First-principles data

formula; symmetry; case; theory; remark; result; measured
CdNi6Y12; Im-3, No. 204; (211) face; r2SCAN; -; work function Φ 3.02 eV; -
Sr12Fe8O27; P-1; -; r2SCAN+U; -; heat of formation -2.44 eV per atom; -
tetragonal cadmium diphosphide; -; -; r2SCAN; -; V/N 23.4 Å³/atom; volume 23.04 Å³/atom (diffraction)
TaNb2O6; P42/mnm; -; HSE06; -; magnetization M 0.11 μ_B/atom; -
Al3NiZr2; R-3m, No. 166; (01-15) face, no spin; PBEsol; -; γ_surf 2.03 J/m²; -
V3Zr3N; Fd-3m, No. 227; -; r2SCAN; -; "largest atomic magnetic moment 1.74 μB; saturation magnetisation μ_0M_s 0.01 T; spin polarization ratio at the Fermi energy (absolute value) 35 %"; -
ilmenite-type SnTiO3; -; -; perturbation theory (r2SCAN); -; ε∞ (AMSET input) 5.7; -
rutile palladium(IV) oxide; -; -; r2SCAN; -; heat of formation -0.40 eV per atom; -
ScWO4; Cmmm; -; Boltzmann equation in r2SCAN+U; without scattering by spins; "ratio of the largest to the smallest principal lattice thermal conductivity at 300 K in r2SCAN with a Hubbard U correction 2.26; lattice thermal conductivity κl along the lowest-conductivity direction, calculated with r²SCAN+U at 300 K 14.08 W/m-K; Tr(κph)/3 at 300 K from the phonon Boltzmann equation at the r2SCAN+U level 20.68 W/m-K"; -
ZrSi2-type titanium digermanide; -; no spin; r2SCAN; -; heat of formation -0.40 eV per atom; -
IrCa3N3; Cmcm, No. 63; -; r2SCAN; -; "crystallographic density Dx 5.41 g/cm^3; E_hull (compound itself excluded from the hull) -12 meV/atom; cohesion energy 4.80 eV per atom; density of states at the Fermi level 0.42 per eV per atom"; -
Be2ZnTe3; Imm2, No. 44; temperature: 300; Boltzmann equation in r2SCAN+rVV10; -; "orientation-averaged phonon thermal conductivity at 300 K from r²SCAN Boltzmann transport calculations 21.46 W/m-K; lattice thermal conductivity along the least conductive direction at 300 K (BTE, r2SCAN) 19.39 W/m-K; ratio of maximum to minimum directional lattice thermal conductivity at 300 K from the Boltzmann transport equation with the r2SCAN functional 1.29; r2SCAN Boltzmann-equation mean phonon linewidth relative to frequency at 300 K 0.52 %; relative coherence contribution to the lattice thermal conductivity at 300 K (BTE, r2SCAN) 0.29 %"; -
Mn6Si2B; P-62m; -; r2SCAN; -; "shear elastic modulus 104 GPa; Young's modulus 247 GPa"; -
wurtz-stannite CdAg2GeS4; -; (110) face; r2SCAN; -; γ_surf 0.28 J/m²; -
K2CuCl5; I4mm; (111) surface; r2SCAN+rVV10; -; γ_surf 0.27 J/m²; -
Nb3InN4; Pm-3m, No. 221; -; PBEsol; -; V/N 11.1 Å³/atom; -
Cd3K2GeAs4; Cm, No. 8; -; r2SCAN, with independent particles; -; "Im(ñ) of the film at 193 nm 2.16; refractive index n of the film at 193 nm 1.13; thickness giving an optical density (OD) of 3 at a wavelength of 193 nm 52 nm"; -
InCaBr3; Cmcm, No. 63; -; r2SCAN; -; magnetization M 0.00 μ_B/atom; -
Ti2ScN3; P-3m1, No. 164; -; r2SCAN; -; heat of formation -2.02 eV per atom; -
Al4NiY; Cmcm, No. 63; -; r2SCAN; -; room-temperature resistivity 18.0 μΩ-cm; -
BiSn2Ga; I-42d, No. 122; -; r2SCAN+rVV10; -; "width of the hyperbolic energy window 0.00 eV; chroma 5; CIE 1976 lightness (L*) 73; red–green coordinate a* -1; b* -5; minimum plasma energy over polarizations 1.53 eV"; -
BeCd3Te4; I-42m, No. 121; temperature: 300; r2SCAN; -; "maximum directional lattice thermal conductivity at 300 K from the Boltzmann transport equation with r2SCAN 4.55 W/m-K; directionally averaged lattice thermal conductivity κl at 300 K for a monoisotopic composition (Peierls–Boltzmann equation, r2SCAN) 4.38 W/m-K; Γ_4ph/Γ_total of heat-carrying phonons at 300 K (r2SCAN, BTE) 20.4 %; cutoff MFP giving half of the total lattice thermal conductivity at 300 K by the BTE with the r2SCAN meta-GGA 104.5 nm; aa component of the lattice thermal conductivity tensor at 300 K (BTE with r2SCAN force constants) 4.55 W/m-K; κL along b at 300 K (r2SCAN, phonon BTE) 4.55 W/m-K"; -
SnPtSc; P-62c, No. 190; -; r2SCAN; -; V/N 19.5 Å³/atom; volume 19.13 Å³/atom (diffraction)
Ti7ZrN8; Fm-3m, No. 225; -; r2SCAN; -; "spread of the SC gap Δ(k) over the FS (r2SCAN, incl. any SOC correction) 35 %; London penetration depth λL in the clean limit 37 nm; coherence length ξ of the defect-free superconductor from r2SCAN, with any correction for spin-orbit interaction 38 nm; λep⟨(ħω)²⟩ in r²SCAN, including any correction for spin–orbit coupling 1243 meV²; r2SCAN logarithmically averaged phonon energy ħω_log, with the spin-orbit coupling correction if any 31.2 meV"; -